PbTiBa$_2$O$_6$ (space group Fm$\bar{3}$m) was studied in SevenNet-l3i5 (machine-learned potential), where its bulk modulus B equals 137 GPa.
Within PET-OMAD-S (machine-learned potential), SnGe4Si (space group C2) is found to have a bulk modulus B of 53 GPa.
wurtzite MgTe (space group P6$_3$mc) was studied in PET-MAD-S 1.6+D3(BJ) (machine-learned potential), where its bulk modulus B equals 36 GPa.
Within MACE-MPA-0 (machine-learned potential), Fe$_4$BaKAs$_4$ (space group C2/m) is found to have a bulk modulus B of 94 GPa.
Within PET-OMat-S (machine-learned potential), Na2NiAs2 (space group Cmcm) is found to have a bulk modulus B of 31 GPa.
SnSi$_3$ (space group P$\bar{4}$m2) (on the lattice of GeSi3) was studied in GGA-PBE, where its bulk modulus B equals 113 GPa.
Within GGA-PBE, CsCl-type GaIr (on the lattice of IrAl) (remark: doubtful: differences from other cells or methods may come from unequal k-meshes, smearings or other settings) is found to have a bulk modulus B of 267 GPa.
Within GGA-PBE, SiMo (space group Pm$\bar{3}$m) is found to have a bulk modulus B of 212 GPa.
Within GGA-PBEsol, L12 Ir$_3$Ta (space group Pm$\bar{3}$m) is found to have a bulk modulus B of 359 GPa.
WNiF$_6$ (space group R$\bar{3}$) was studied in PET-OMat-S (machine-learned potential), where its bulk modulus B equals 24 GPa.
FePd$_3$ (space group Pm$\bar{3}$m) (on the lattice of Ni3Fe) was studied in GGA-PBEsol, where its bulk modulus B equals 682 GPa. As measured, FePd3 (atomically ordered cubic (Cu3Au type), Pm-3m) has a bulk modulus of 183 GPa (high-pressure powder neutron diffraction).
AlInCu$_2$O$_4$ (space group P$\bar{3}$m1) was studied in GGA-PBE, where its bulk modulus B equals 138 GPa.
Ag was studied in GFN1-xTB (tight binding), where its bulk modulus B equals 113 GPa. In the lab, it shows a bulk modulus of 103.6 GPa (single crystal, from (C11+2C12)/3, ultrasonic).
Within PET-MAD-S 1.6 (machine-learned potential), GaInAsN (space group R3m) is found to have a bulk modulus B of 78 GPa.
Within GGA-PBE, SnSi$_5$ (space group P3m1) (on the lattice of GeSi5) is found to have a bulk modulus B of 103 GPa.
Within MACE-MPA-0 (machine-learned potential), Zr$_2$Hf$_3$CN$_4$ (space group R3m) is found to have a bulk modulus B of 263 GPa.